With LDA, we obtain for tetragonal Ta5WMo4 (P4/mmm, tetragonal) an average DOS within approximately ±0.2 eV of the Fermi level of 0.682 states/eV per atom.
Experiment gives MnB2 (P6/mmm) an ordered moment of 2.6 μB (powder, for Mn, neutron diffraction). Calculations on AlB2-type manganese diboride with PBEsol yield an average DOS within approximately ±0.4 eV of the Fermi level of 0.268 states/eV per atom and a largest atomic spin magnetic moment of 2.150 Bohr magnetons.
Calculations on tungsten on the silicon site (W(Si)) in hexagonal BaSi2 (barium disilicide) (P6/mmm, hexagonal) (1 in 24) with HSE06 yield an average DOS within approximately ±0.4 eV of the Fermi level of 0.367 states/eV per atom.
With HSE06, we obtain for Sb substituting for Zn (site 1 of 4) in Hg2Zn4SeTe5 (P3m1) (1 in 12) (remark: doubtful) a calculated largest energy gap near the Fermi level of 0.604 eV.
Calculations on orthorhombic Sc5AsSe4 (Immm, orthorhombic) with r2SCAN yield a lattice parameter a of 3.869 Å, a cell parameter along the b axis of 5.453 Å and a cell length c of 19.35 Å.
Calculations on MnZn12 (Im-3) with r2SCAN yield a volume of 14.9 Å³ per atom.
With r2SCAN, we obtain for iodine on the selenium site (I(Se)) (next to 1 Hg and 3 Mg) in orthorhombic MgHgSe2 (Pmn21, orthorhombic) (1 in 16) a lattice parameter a of 4.357 Å, a cell parameter along the b axis of 8.606 Å, a cell length c of 6.130 Å, a mean dopant-site bond length (CN = 4) of 3.026 Å and a change in average atomic volume of 3.243 %.
Calculations on mercury on the cadmium site (Hg(Cd)) in trigonal YbCdGe (P31m, trigonal) (1 in 9) with r2SCAN yield a substitutional energy of 0.12 eV.